1. triclinic Os2Sb2TeS (space group P-1), -3.6% strain applied along the [010] axis: r2SCAN distance from osmium to the furthest atom in its first coordination sphere 2.893 angstrom, mean strain normal to the load axis 0.838 %
2. tetragonal Y2Cu2In (space group P4/mbm), +1.6% strain applied along the [110] axis: HSE06 average volume per atom 22 Å^3/atom
3. tetragonal Cd4SSeTe2 (space group I-42m): PBEsol E_onset (α = 10 μm⁻¹) 2.168 eV, spectral reflectance at 589 nm 27.27 %, real part of the complex refractive index at 589 nm 3.121, optical constant k at λ = 589 nm 0.425, real part of the complex refractive index at 193 nm 1.710, optical constant k at λ = 193 nm 2.243
4. trigonal Mn3Co4Sn2 (space group P-3m1): PBEsol density 9.213 g/cm3, mean distance to the closest neighbouring atom 2.506 angstrom, unit-cell parameter a 4.140 angstrom, cell length c 7.746 angstrom, ⟨d_NN⟩ (Mn site, 14-fold coordination) 2.720 angstrom
5. monoclinic Na2CdSiSeS3 (space group P2): HSE06 density 3.419 g/cm3, mean distance to the closest neighbouring atom 2.422 angstrom, unit-cell parameter a 6.508 angstrom, lattice parameter b 7.479 angstrom, cell length c 7.219 angstrom, lattice angle β of the conventional cell 91.37 °
6. rhombohedral CdPb3S3Se (space group R3m): r2SCAN hole effective mass (harmonic mean over directions) 0.326 mₑ
7. orthorhombic Al5Ga3N8 (space group C222), +0.75% strain applied along the [100] axis: HSE06 average volume per atom 9 Å^3/atom
8. monoclinic Ti7Mn2 (space group C2/m): r2SCAN unit-cell parameter a 10.08 angstrom, lattice parameter b 3.040 angstrom, cell length c 9.598 angstrom, density 5.315 g/cm3, mean distance to the closest neighbouring atom 2.526 angstrom, lattice angle β of the conventional cell 109.0 °
9. CrPSiO (space group Pmc21), spins up-up-down-down: r2SCAN DOS near E_F (about ±0.4 eV) 0.270 states/eV per atom, largest atomic spin magnetic moment 3.565 μ_B, energy relative to the ferromagnetically initialized state -119.9 meV per Cr atom
10. trigonal CaPbTeO6 (space group P312): PBEsol K_0 93 GPa
11. monoclinic InHfTi2N4 (space group P2/m): r2SCAN unit-cell parameter a 5.428 angstrom, lattice parameter b 3.127 angstrom, cell length c 5.456 angstrom, density 8.479 g/cm3, mean distance to the closest neighbouring atom 2.194 angstrom, lattice angle β of the conventional cell 109.7 °
12. Ag (space group Im-3m), +1.2% uniaxial strain along [001]: OFR2 DOS near E_F (about ±0.2 eV) 0.278 states/eV per atom, mean Fermi velocity ⟨v_F⟩ 13.85 10⁵ m/s, ΔE vs. the undeformed cell -1.426 meV atom⁻¹, longitudinal stress in uniaxial tension (+) or compression (−) -1.365 GPa
13. ScPtCo2 (space group P4/mmm): r2SCAN+SOC DOS near E_F (about ±0.2 eV) 0.478 states/eV per atom, largest atomic spin magnetic moment 1.660 μ_B, maximum magnitude of the site-projected orbital moment 0.056 μ_B
14. hexagonal RbIrS2 (space group P6_3/mmc): PBEsol hole effective mass (harmonic mean over directions) 0.862 mₑ, G_H 42.70 GPa, polycrystalline Young's modulus (Hill) 108.1 GPa, elastic tensor component C11 170.1 GPa, elastic tensor component C12 63.41 GPa
15. hexagonal LaAgPb (space group P6_3mc): r2SCAN K_0 63 GPa
16. hexagonal HfRhGa (space group P-62m): optB88-vdW (remark: doubtful) DOS near E_F (about ±0.2 eV) 0.612 states/eV per atom
17. orthorhombic Hf7NbC2N2 (space group Pmm2): HSE06 DOS near E_F (about ±0.4 eV) 0.325 states/eV per atom
18. hexagonal Fr2ZnCdAs2 (space group P-6m2), +1% biaxial strain parallel to (0001): r2SCAN ΔE vs. the undeformed cell 2.014 meV atom⁻¹, mean in-plane stress (negative in compression) 0.920 GPa
19. orthorhombic Tl2Cu2STe (space group Amm2): r2SCAN formation energy -0.2 eV per atom
20. rhombohedral Au6In5Bi (space group R32), +3% strain applied along the [1-100] axis: PBEsol computed band-gap energy 0.0 eV
21. orthorhombic In5As3S3 (space group Pmm2), +2.4% biaxial strain parallel to (010): TASK computed direct band gap 1.269 eV
22. hcp Ru (space group P63/mmc), +1.6% biaxial strain in the (0001) plane: r2SCAN (remark: without LO-TO splitting) highest Γ-point phonon frequency 264 cm-1
23. monoclinic C2H6S6 (space group P2_1/c): rVV10 electron effective mass m* 2.00 mₑ
24. rhombohedral SnBiSe3 (space group R-3), +1.6% (0001) biaxial strain, out-of-plane dimension fixed: r2SCANh computed direct band gap 0.738 eV
25. In2Ga3AlAs6 (space group C2), C2 order with 36% unlike pairs: PBEsol relative energy vs. C222 ordering -1.413 meV atom⁻¹
26. tetragonal KRbNaHoF6 (space group P4_2/mmc): HSE06 net magnetization 0.4 μ_B/atom
27. orthorhombic Mo3ReS6Te2 (space group Imm2), +1.5% biaxial strain parallel to (010): r2SCAN+D3(BJ) computed band-gap energy 0.0 eV
28. trigonal BaMgAg2Nb2O8 (space group P-3), in the BaMgAg2As2O8 lattice: B1WC computed band-gap energy 3.9 eV
29. tetragonal FeIr3 (space group I4/mmm): HSE03 net magnetization 1.0 μ_B/atom
30. trigonal Mn2Rh3Sb (space group P-3m1), +3% biaxial strain parallel to (0001): PBEsol+DMFT largest local d moment surviving at long times in the paramagnet 4.014 μ_B, maximum instantaneous local moment of a d shell 4.103 μ_B
31. Na2TiF6 (space group P-31m): PBEsol average volume per atom 13 Å^3/atom; vs measured: Na2TiF6 (P-3m1): volume = 13.93 Å³/atom (diffraction)
32. triclinic C40H60N2O6 (space group P-1), under 2 GPa: rVV10 (remark: doubtful) cell length c 16.25 angstrom; vs measured: C40H60N2O6 (P-1): a = 5.097, b = 10.746, c = 16.604 Å (single crystal, 120 K, single-crystal X-ray diffraction, on the paper's own axes)